With MACE-MPA-0 (machine-learned potential), we obtain for zirconium ruthenium nitride (ZrRuN) (P4/nmm) a ΔE_f of -1.00 eV per atom.
With HLE17, we obtain for Ga5BP6 (Pmm2) (remark: doubtful) an effective mass of electrons of 0.41 m₀.
With r²SCAN, we obtain for BaCdPH (P63mc) (on the lattice of BaCaPH) (remark: doubtful) a direction-averaged optical dielectric constant of 8.035 and a n_∞ (orientational average) of 2.835.
With HSE06, we obtain for VIrRh intermetallic (P6_3/mmc) a cell volume per atom of 13.5 Å3/atom.
With SevenNet-l3i5+D3(BJ) (machine-learned potential), we obtain for Cs4TlCl5 (I4) (-2.4% uniaxial strain along [100]) a cell volume per atom of 39.7 Å3/atom.
Calculations on lutetium yttrium gallium nitride (Lu3Y2GaN6) (P-6m2) with PBEsol yield an elastic modulus C13 of 81.94 GPa, an elastic modulus C33 of 304.4 GPa, an elastic modulus C44 of 103.0 GPa and a Voigt-Reuss-Hill Poisson ratio ν_VRH of 0.337.
With PET-MAD-S 1.6 (machine-learned potential), we obtain for SrSi2 (P63mc) a ΔE_f of -0.38 eV per atom. When SrSi2 (I41/amd) is measured, the formation enthalpy is -120.9 kJ/mol (298 K, Knudsen effusion mass spectrometry and weight loss).
Calculations on SrRhAl6 intermetallic (P4/mmm) with vdW-DF-cx (remark: doubtful: it includes the strain energy of another functional's geometry) yield a ΔE_f of -0.44 eV per atom.